| Compound | Space group | System | Method | Remark | Result | experimental value |
|---|---|---|---|---|---|---|
| tetragonal AuO2Rb5Se | No. 123 | - | MACE-MPA-0 (machine-learned potential) | - | bulk modulus 22 GPa | - |
| ZrMnRh2 | P4/mmm | - | r²SCAN | - | magnetic moment 0.00 μB/atom | - |
| Ag2HgSnS3Se | Pc | - | SevenNet-0 (machine-learned potential) | - | volume 27.0 Å³/atom | - |
| monoclinic F4Sn | No. 15 | - | mBJ | doubtful | hole mass (harmonic mean over directions) 4.227 m_e | - |
| BaSrPt2Si2 | P-6m2 | - | r²SCAN | - | density of states within about 0.4 eV of the Fermi level 0.683 states/eV per atom | - |
| orthorhombic AlCu3In2Y3 | No. 38 | Amm2 site ordering, fraction of unlike pairs = 33% | GGA-PBEsol | - | calculated band gap 0.00 eV | - |
| In2Zr2Se3S3 | Pm | +3% biaxial strain in the (001) plane | GGA-PBEsol | - | volume 24.5 Å³/atom | - |
| hexagonal As2CoZr2 | No. 194 | - | PET-OMat-S (machine-learned potential) | - | formation energy -0.93 eV/atom | - |
| trigonal H6MgSr2 | No. 164 | -1% [11-20] uniaxial strain | HSE06+BSE | - | refractive index at 589 nm with excitons 2.365 | - |
| Mo4Co3Pt3 | P3m1 | - | r²SCAN | - | magnetic moment 0.51 μB/atom | - |
| orthorhombic Co2O3Sr | No. 65 | - | GGA-PBEsol | doubtful | magnetic moment 0.45 μB/atom | - |
| CuAu-type GaInP2 | - | - | mBJ | - | electron effective mass 0.16 m_e | GaInP2 (alloy, F-43m): electron mass 0.092 m_e (film, optically detected cyclotron resonance) |
| monoclinic Ga2Pd2Pt | No. 5 | - | r²SCAN | - | mean distance from the Ga site to its 7 nearest neighbours 2.546 Å | - |
| trigonal MgN2Ti | No. 156 | - | HSE06 | doubtful: it includes the strain energy of another functional's geometry | formation energy -1.30 eV/atom | - |
| tetragonal As7Ga8Sb | No. 121 | - | GFN1-xTB (tight binding) | - | volume 24.7 Å³/atom | - |
| rhombohedral HgPbSTe | No. 160 | - | GGA-PBEsol | - | formation energy -0.12 eV/atom | - |
| rhombohedral B4CCl6O | No. 160 | under 4 GPa | LDA | - | calculated smallest direct gap 3.647 eV | - |
| rhombohedral KTe2Ti | No. 160 | - | PET-OMat-S (machine-learned potential) | without LO-TO splitting | highest zone-center phonon 229 cm-1 | - |
| tetragonal AlFe5V4 | No. 123 | - | r²SCAN | doubtful: the cells may be in different spin or electronic states, so their differences needn't come from the stated change | volume 12.1 Å³/atom | - |
| monoclinic CsGa5S8 | No. 12 | - | MACE-MPA-0 (machine-learned potential) | doubtful: it relaxed to a cell whose proportions differ from the given one's by over 8% | volume 26.1 Å³/atom | - |
| La2InO2 | I4/mmm | on the lattice of La2BiO2 | r²SCAN | - | mean distance to the nearest neighbour 2.635 Å; mean distance from the In site to its 20 nearest neighbours 3.942 Å | - |
| triclinic C8H14O6Se2 | No. 2 | - | OFR2 | - | calculated smallest direct gap 4.511 eV | - |
| orthorhombic Cd4HgS3Se2 | No. 44 | - | r²SCAN | - | formation energy -0.65 eV/atom | - |
| triclinic C2H7N3O2 | No. 2 | under 4 GPa | rVV10 | - | electron effective mass 2.92 m_e | - |
| L12 Pd3Sn | - | -3% (001) biaxial strain | HSE06 | - | energy relative to the unstrained cell 19.99 meV/atom; mean in-plane stress, positive in tension -8.064 GPa | - |
| monoclinic Ba2Pd2S3Se | No. 5 | - | GGA-PBEsol | - | volume 25.4 Å³/atom | - |
| monoclinic AsAu4K2P | No. 5 | ordered variant in C2 | r²SCAN | doubtful: it includes the strain energy of another functional's geometry | energy relative to the I-4 order 4.002 meV/atom | - |
| rhombohedral Co3CuMoTa | No. 160 | - | r²SCAN | - | magnetic moment 1.10 μB/atom | - |
| hexagonal CsPZn | No. 187 | -0.8% [1-100] uniaxial strain | HSE06 | - | electron effective mass 0.21 m_e | - |
| trigonal Cd3S4Se4Zn5 | No. 156 | under 2 GPa | HSE06 | - | calculated band gap 1.82 eV | - |
| monoclinic As3Hg3Pb2Sb3Sn | No. 8 | - | SG4 | - | formation energy 0.15 eV/atom | - |
| trigonal CMn6N2 | No. 162 | - | LDA | doubtful: it relaxed to a cell whose proportions differ from the given one's by over 8% | elastic Debye temperature 737.4 K | - |